orthorhombic ordered Cd$_{0.25}$Hg$_{0.25}$Zn$_{0.5}$Se in Amm2, No. 38 / M05-2X / calculated energy gap 3.8 eV
orthorhombic ordered Mg$_{0.25}$Zn$_{0.75}$Te in Pmm2, No. 25 / DD-PBE0 / calculated energy gap 2.3 eV [measured: Mg0.25Zn0.75Te (alloy, F-43m): band gap 2.4 eV (UV-vis-NIR transmittance)]
SrAsPN4 in Cc, on the lattice of CaAsPN4 / SCAN / calculated energy gap 3.6 eV
GaBNP in P3m1, at 2 GPa / r²SCAN / calculated energy gap 0.8 eV
cubic AuMg$_{2}$Rh in Fm$\bar{3}$m, No. 225, with the lattice vectors of Mg$_{2}$AuAg / HSE / calculated energy gap 0.0 eV
trigonal Br$_{6}$KNaTe in P312, No. 149, uniaxial [11$\bar{2}$0] strain of -0.5% / B3PW91 / calculated energy gap 3.7 eV
rhombohedral Ga$_{4}$HgP$_{4}$Te in R3m, No. 160, with the lattice vectors of HgGa$_{4}$P$_{4}$Se / SCAN / calculated energy gap 0.0 eV
cubic TeW$_{3}$ in Pm$\bar{3}$n, No. 223 / r²SCAN-L / calculated energy gap 0.0 eV